orthorhombic ordered Sn0.5Ge0.5O2 (Cmmm, no. 65), -3% biaxial strain in the (010) plane
functional: CHGNet 0.3.0 (machine-learned potential)
remark: without LO-TO splitting
top optical phonon: 756 cm⁻¹

orthorhombic magnesium manganese oxide (MgMn2O4) (Fddd, no. 70)
functional: MACE-MPA-0 (machine-learned potential)
remark: doubtful; without LO-TO splitting
top optical phonon: 598 cm⁻¹

CsCl-type AlRu, +1% biaxial strain in the (111) plane
functional: rev-vdW-DF2
remark: without LO-TO splitting
top optical phonon: 313 cm⁻¹

hexagonal Hf2N2S (P6_3/mmc, no. 194), -4.5% biaxial strain in the (0001) plane
functional: revPBE
remark: without LO-TO splitting
top optical phonon: 676 cm⁻¹

orthorhombic yttrium scandium indium nitride (YSc2In2N5) (Imm2, no. 44)
functional: PET-MAD-S 1.6 (machine-learned potential)
remark: without LO-TO splitting
top optical phonon: 621 cm⁻¹

wurtzite CdSe (P63mc), -1% uniaxial strain along [0001]
functional: Stillinger-Weber (force field)
remark: without LO-TO splitting
top optical phonon: 261 cm⁻¹

InGaP2 (P3m1)
functional: GGA-PBE
remark: without LO-TO splitting
top optical phonon: 338 cm⁻¹
experiment: InGaP2 (alloy, F-43m): highest zone-centre phonon 372 cm⁻¹ (infrared transmission)

anatase-type ZrO2 (I41/amd)
functional: GGA-PBE
remark: without LO-TO splitting
top optical phonon: 595 cm⁻¹
experiment: ZrO2 (monoclinic, P21/c): highest zone-centre phonon 753 cm⁻¹ (powder, Raman spectroscopy)